Simulation summary

Fe2 Ni1 (Immm) / r²SCAN (remark: doubtful: it relaxed to a cell whose proportions differ from the given one's by over 8%) / Poisson's ratio (Hill average) 0.325 / longitudinal speed of sound in a polycrystal 5.895 km/s / transverse speed of sound in a polycrystal 3.001 km/s / elastic Debye temperature 442.9 K; vs measured: Fe2 Ni1 (alloy, Fm-3m): Debye temperature 372.7 K (from elastic constants, from ultrasonic elastic constants at 298 K)
As1 U1 (P63/mmc), NiAs-type before relaxation / LDA (remark: without LO-TO splitting) / highest zone-center phonon frequency 192 cm-1
4H-Si (P63/mmc) / Tersoff (force field) / volume 20 Å³/atom; vs measured: Si (Fd-3m): volume 20.02 Å³/atom (diffraction)
Sc5AlGaN7 (R3m), -1.5% biaxial strain in the (0001) plane / PBEsol / energy relative to the unstrained cell 8.119 meV/atom / mean in-plane stress, positive in tension -8.188 GPa
Ag6 O7 Si2 (P2/c), +3% uniaxial deformation along [010] / r²SCAN / median energy of the optical transitions 5.950 eV / energy relative to the unstrained cell 1.959 meV/atom / uniaxial stress, positive in tension 1.770 GPa
Br6 Sb1 Sn1 Tl1 (P312) / HSE06 / theoretical smallest direct gap 2.799 eV
Fe1 Pt9 Ti2 (P4/mmm) / EAM (force field) (remark: not the ground state) / elastic constant C44 73.61 GPa / Poisson's ratio (Hill average) 0.389 / longitudinal speed of sound in a polycrystal 4.228 km/s / transverse speed of sound in a polycrystal 1.802 km/s / elastic Debye temperature 246.3 K
Ga3 N7 P1 Sc5 (P3m1) / revPBE0 / theoretical smallest direct gap 1.370 eV
Pd3NiGe4 (Pm) / MACE-MPA-0 (machine-learned potential) / volume 16 Å³/atom
Cu1 V1 Zn2 (P4/mmm) / PBEsol (remark: not the ground state) / density 7.820 g/cm³ / mean distance to the nearest neighbour 2.635 Å / lattice constant a 3.750 Å / lattice constant c 3.704 Å / mean distance from the Zn site to its 12 nearest neighbours 2.641 Å
In8Al (I4/mmm) / PBEsol (remark: without LO-TO splitting) / highest zone-center phonon frequency 144 cm-1
Co1 Ga1 Ru1 Ta1 (F-43m), biaxial ε∥ = -1%, (111) plane / LDA / net magnetic moment 0.2 μB/atom
Al8 Co1 Ta2 Ti1 (Pmm2) / PBEsol / formation energy -0.3 eV/atom
Ge2 H6 Pb1 (C2/m) / PBEsol / volume 12 Å³/atom
S6 Sn1 Zr2 (P-3m1), -3.6% (0001) biaxial strain, out-of-plane dimension fixed / CAM-B3LYP / theoretical band gap 4.0 eV
Ni8Al (I4/mmm) / MGGAC / net magnetic moment 0.5 μB/atom